Simulation summary

β-selenium(IV) chloride
functional: MS2
mean atomic volume: 30.7 Å³ per atom
experimental value: volume = 27.18 Å³/atom (diffraction)

Cs2AgVS4 (space group Fddd, No. 70), on the r2SCAN+rVV10 structure
functional: HSE06
calculated minimum vertical gap between the valence and conduction bands: 2.60 eV

ferruccite (NaBF4) (space group Cmcm)
functional: revPBE
unit-cell edge length a: 7.163 angstrom
lattice constant b: 6.643 angstrom
lattice parameter c: 7.116 angstrom
experimental value: a = 6.842, b = 6.272, c = 6.795 Å (293 K, synchrotron powder XRD, on the paper's own axes)

URu2Si2 (space group I4/mmm, No. 139)
functional: PBEsol
remark: without LO-TO splitting
highest optical phonon frequency at Γ: 465 1/cm
experimental value: highest zone-centre phonon = 434 cm⁻¹ (body-centred tetragonal, single crystal, 300 K, Raman scattering)